crystal, symmetry, case, expt., functional, remark, result
ZrAl3-type Pd3Mn, -, under biaxial strain of -1% in the (100) plane, "unstrained Pd3Mn (I4/mmm): ordered moment 4 μB (powder, for Mn, neutron diffraction)", PBEsol, -, electronic density of states near the Fermi level (within about 0.2 eV) 0.934 states/eV per atom; spin polarization around the Fermi energy 2.17 %; maximum site-projected spin moment 3.845 Bohr magnetons; energy relative to the unstrained structure 1.447 meV/atom; average in-plane stress (tensile positive) -1.665 GPa
Al5Ni2Ti, "Cm, #8", -, -, TM, -, electronic density of states near the Fermi level (within about 0.2 eV) 0.450 states/eV per atom
Bi5Hf3In, "P6/mmm, #191", -, -, r2SCAN, doubtful, electronic density of states near the Fermi level (within about 0.2 eV) 0.628 states/eV per atom
211 MAX phase vanadium aluminum carbide, -, -, -, vdW-DF3-opt1, -, electronic density of states near the Fermi level (within about 0.2 eV) 0.567 states/eV per atom
B4N2PSb, "Cm, #8", "(100)-plane biaxial strain: -3%, cell clamped out of plane", -, rev-vdW-DF2, -, electronic density of states near the Fermi level (within about 0.2 eV) 0.104 states/eV per atom; average in-plane stress (tensile positive) -14.21 GPa
LiC12, -, nanosheet, -, PBEsol, -, electronic density of states near the Fermi level (within about 0.2 eV) 0.171 states/eV per atom
FeCoNi4, Pmmm, -, -, SCAN+rVV10, -, electronic density of states near the Fermi level (within about 0.2 eV) 0.699 states/eV per atom; spin polarization around the Fermi energy -60.78 %; maximum site-projected spin moment 2.955 Bohr magnetons
IrNb5, "Cmmm, #65", at 8 GPa, -, MS2, -, electronic density of states near the Fermi level (within about 0.2 eV) 0.565 states/eV per atom
Al2Nb3, "P4/mbm, #127", at 5 GPa, -, r2SCAN, -, electronic density of states near the Fermi level (within about 0.2 eV) 0.361 states/eV per atom
ZrY2O3, "P-3m1, #164", -, -, HSE06, -, electronic density of states near the Fermi level (within about 0.2 eV) 0.286 states/eV per atom
Mo6Ta, "I4/mmm, #139", -, -, mBEEF, -, electronic density of states near the Fermi level (within about 0.2 eV) 0.485 states/eV per atom
B11 TiAu, P4/nmm, +2% biaxial strain in the (001) plane, -, r2SCAN, -, electronic density of states near the Fermi level (within about 0.2 eV) 0.528 states/eV per atom; average Fermi velocity 3.992 10⁵ m/s; energy relative to the unstrained structure 6.995 meV/atom; average in-plane stress (tensile positive) 3.615 GPa
Zn6Pd2Pt, "C2/m, #12", -, -, LDA (VWN), -, electronic density of states near the Fermi level (within about 0.2 eV) 0.254 states/eV per atom
BiIn4Se3, "I4/mmm, #139", -, -, r2SCAN, -, electronic density of states near the Fermi level (within about 0.2 eV) 0.362 states/eV per atom
Cu4NiCo5, "P3m1, #156", -, -, HSE06, -, electronic density of states near the Fermi level (within about 0.2 eV) 0.357 states/eV per atom; spin polarization around the Fermi energy -36.32 %; maximum site-projected spin moment 2.195 Bohr magnetons
CdCo, "P6/mmm, #191", 120° magnetic order, -, PBEsol, -, electronic density of states near the Fermi level (within about 0.2 eV) 1.299 states/eV per atom; maximum site-projected spin moment 0.756 Bohr magnetons